At the optB88-vdW level, Bi2Sb2S3Se3 (space group R3m) (at 2 GPa) shows a calculated VBM–CBM gap of 0.2 eV.
According to PBE0@PBE, a 2D slab of As2Se3 (εyy = +2.4%, other strain components zero, y in-plane and ⊥ shortest lattice vector) has a calculated VBM–CBM gap of 1.8 eV.
At the WC level, Tb2BiO2 (space group I4/mmm) (biaxial ε∥ = +3%, (100) plane) shows a calculated VBM–CBM gap of 0.0 eV.
At the HSE03 level, YSc4GaN6 (space group P4mm) shows a calculated VBM–CBM gap of 0.8 eV.
At the PBE level, Mn3Ir (space group P63/mmc) (biaxial ε∥ = +1.6%, (10-10) plane) shows a calculated VBM–CBM gap of 0.0 eV. As measured, unstrained Mn3Ir (L12 (AuCu3 type), Pm-3m) has a band gap of 0 eV (metallic, no gap).
According to PW91+SOC, BaSi2 (space group P6/mmm) (at 1.5 GPa) has a calculated VBM–CBM gap of 0.0 eV. In the lab, BaSi2 (Pnma) at ambient pressure shows a band gap of 1.3 eV.
At the HSE06 level, ZrS2 (space group P-3m1) shows a calculated VBM–CBM gap of 1.4 eV. Experiment gives it a band gap of 1.82 eV.
At the GW (G0W0 from PBE) level, ordered CdSe0.5Te0.5 (space group P3m1) (at a pressure of 2 GPa) shows a calculated VBM–CBM gap of 1.0 eV.
At the HSE06@PBE level, HfWO5 (space group I4mm) (at a pressure of 3 GPa) shows a calculated VBM–CBM gap of 3.3 eV.
At the PBEsol level, ordered Ti0.5Zr0.5 (space group Pmmn) shows a calculated VBM–CBM gap of 0.0 eV.
At the PBEsol level, NaLiGa2Se4 (space group C2221) ([010] axis strained by +1.5%, remaining dimensions unchanged) shows a calculated VBM–CBM gap of 1.8 eV.
At the rSCAN level, γ-Si3N4 (space group Fd-3m) (at 4 GPa) shows a calculated VBM–CBM gap of 4.1 eV. In the lab, Si3N4 (Fd-3m) at ambient pressure shows a band gap of 4.85 eV (powder, soft X-ray emission and absorption).
According to B3LYP, tetragonal CaCl2 (at a pressure of 1.5 GPa) has a calculated VBM–CBM gap of 7.2 eV. As measured, CaCl2 (Pnnm) at ambient pressure has a band gap of 10.5 eV (single crystal, XPS and quantum yield).
According to r2SCAN, IrPtSi4 (space group P4/mmm) (+4.5% shear strain between [100] and [001]) has a calculated VBM–CBM gap of 0.0 eV.
According to LDA (VWN), Lu2FeAl3 (space group R-3m) has a calculated VBM–CBM gap of 0.0 eV.
At the revTPSS level, La2Mn2O3Se2 (space group I4/mmm) (spins ferromagnetic) shows a calculated VBM–CBM gap of 0.0 eV. When La2Mn2O3Se2 (I4/mmm) is measured, the optical gap is 1.56 eV (single crystal, dark exciton).